{"compound": "CdAg2GeTe2Se2", "space_group": "C2", "system": "-0.75% isotropic strain within the (100) plane", "method": "LDA", "energy relative to the unstrained structure [meV per atom]": 0.380, "average in-plane stress (tensile positive) [GPa]": -0.293}
{"compound": "Pb3Ca2O8", "space_group": "C2/m", "method": "PBEsol", "remark": "without LO-TO splitting", "ω_max(Γ) [cm-1]": 541}
{"compound": "ThOHI", "space_group": "R-3m", "method": "vdW-DF2", "remark": "without LO-TO splitting", "ω_max(Γ) [cm-1]": 1127}
{"compound": "Rh2Zn7", "space_group": "P-31m", "method": "PBEsol+DMFT", "largest lasting magnetic moment of any d shell in the paramagnetic regime [μB]": 0.141, "largest equal-time local magnetic moment of any d shell [μB]": 1.069, "effective mass enhancement": 1.168}
{"compound": "Nb2Ta2AsN3", "space_group": "Pmm2", "method": "PBEsol", "Debye temperature from elastic constants [K]": 576.0}
{"compound": "CsCu3O2", "space_group": "P-3m1", "method": "r2SCAN", "theoretical lowest direct band-gap energy E_dir [eV]": 1.790}
{"compound": "ZnAgRbS2", "space_group": "C2/c", "method": "DD-r2SCANH+SOC", "theoretical lowest direct band-gap energy E_dir [eV]": 2.792, "experiment": "ZnAgRbS2 (alloy, I4/mmm): band gap = 2.05 eV (UV-vis diffuse reflectance)"}
{"compound": "Hg2CdMgS4", "space_group": "P3m1", "method": "r2SCAN", "remark": "without LO-TO splitting", "ω_max(Γ) [cm-1]": 353}
{"compound": "Ga2Ti6C", "space_group": "P4/mmm", "system": "uniaxial strain ∥ [001]: +2%, transverse dimensions constant", "method": "rMS-RPBEl", "electronic density of states near the Fermi level (within about 0.2 eV) [states/eV per atom]": 0.992}
{"compound": "AlTa2C", "space_group": "R-3m", "method": "PBEsol", "E_form [eV atom⁻¹]": -0.46}
{"compound": "Ba2SrCaCu", "space_group": "P4/mmm", "method": "PET-OMat-S (machine-learned potential)", "remark": "without LO-TO splitting", "ω_max(Γ) [cm-1]": 178}
{"compound": "CuSi2P3", "space_group": "Imm2", "system": "at a pressure of 6 GPa", "method": "r2SCAN", "maximum distance from Cu to its first-shell neighbors [angstrom]": 2.220, "volumetric change [%]": -4.952}
{"compound": "SnCaSe2", "space_group": "R-3m", "method": "PBEsol", "directionally averaged hole effective mass (harmonic mean) [m₀]": 0.245, "modulus of rigidity (Hill average) [GPa]": 29.93, "VRH-averaged elastic modulus E [GPa]": 75.60, "stiffness matrix element C11 [GPa]": 87.94, "stiffness matrix element C12 [GPa]": 27.33}
{"compound": "Co4Zr3Ge4", "space_group": "Immm", "system": "-1.6% isotropic strain within the (001) plane", "method": "HSE06", "cell volume per atom [A^3/atom]": 14.3}
{"compound": "NiRhMo2", "space_group": "Pmmm", "method": "r2SCAN", "bulk resistivity at room temperature [micro-ohm cm]": 18.3}
{"compound": "Ni2GeSi", "space_group": "Pmn21", "method": "PBEsol", "λep": 0.218, "electronic mean free path ℓ at room temperature [nm]": 13.63}
{"compound": "SnNiSb", "space_group": "R-3m", "method": "LDA", "cell volume per atom [A^3/atom]": 20.0}
{"compound": "Mn4ZrSc", "space_group": "F-43m", "method": "r2SCAN", "remark": "doubtful: the cells may be in different spin or electronic states, so their differences needn't come from the stated change; without LO-TO splitting", "ω_max(Γ) [cm-1]": 316}
{"compound": "Pb2SnSiO8", "space_group": "Immm", "method": "r2SCAN", "E_form [eV atom⁻¹]": -1.57}
{"compound": "ZrBaAs2O8", "space_group": "P-3", "method": "r2SCAN", "electron effective mass m* [m₀]": 1.51}
{"compound": "Mo3Ta5", "space_group": "Cmmm", "method": "SevenNet-0 (machine-learned potential)", "remark": "without LO-TO splitting", "ω_max(Γ) [cm-1]": 156}
{"compound": "Nb5Ta", "space_group": "Cmmm", "method": "PBEsol", "cell volume per atom [A^3/atom]": 17.6}
{"compound": "GaAl3S3Se3", "space_group": "R3", "method": "HLE16", "electron effective mass m* [m₀]": 0.15}
{"compound": "Cs2SrCaBr6", "space_group": "Fm-3m", "method": "HSE06", "theoretical density [g/cm^3]": 3.584, "average nearest-neighbor distance [angstrom]": 3.140, "cell parameter a [angstrom]": 11.74, "mean bond length between the Br site and its 2 nearest neighbours [angstrom]": 2.935}
{"compound": "InLiSSe", "space_group": "I212121", "method": "PBEsol", "cell volume per atom [A^3/atom]": 24.0}
{"compound": "Mo2C", "space_group": "P-3m1", "system": "in the unit cell of Ta2C", "method": "PBEsol", "bulk resistivity at room temperature [micro-ohm cm]": 17.3, "experiment": "unstrained Mo2C (hexagonal, P63/mmc): resistivity = 97.5 μΩ cm"}
{"compound": "CrMo3", "space_group": "Immm", "method": "MACE-MPA-0 (machine-learned potential)", "cell volume per atom [A^3/atom]": 14.8}
{"compound": "SnIn2Cu3Au3Pd3", "space_group": "P-1", "method": "HSE06", "theoretical bandgap energy [eV]": 0.00}
{"compound": "Ag2Sr2AsPO8", "space_group": "Amm2", "method": "r2SCAN+D4", "E_form [eV atom⁻¹]": -2.12}
{"compound": "CsAsH2", "space_group": "Cm", "method": "r2SCAN", "theoretical bandgap energy [eV]": 2.08}
{"compound": "A15 IrV3", "system": "+3% uniaxial strain parallel to [001]", "method": "LDA", "cell volume per atom [A^3/atom]": 13.2, "experiment": "unstrained IrV3 (Pm-3n): volume = 13.70 Å³/atom (diffraction)"}
{"compound": "YLiC", "space_group": "F-43m", "method": "PBEsol", "bulk modulus B0 [GPa]": 95}